| crystal | symmetry | theory | remark | net magnetic moment μ [μB/atom] | experimental value |
|---|---|---|---|---|---|
| Ba2YbTaO6 | Fm-3m, cubic | LDA | - | 0.10 | - |
| rutile CrO2 | P42/mnm | vdW-DF3-opt2 | - | 0.67 | saturation moment per atom 0.63 μB (powder, 5 K, SQUID magnetometry) |
| Y-124 | Cmmm, orthorhombic | BEEF-vdW | - | 0.00 | - |
| hausmannite (trimanganese tetraoxide) | - | r2SCANh | in its own antiferromagnetic order | 0.00 | saturation moment per atom 0.264 μB (body-centred tetragonal, 0 K) |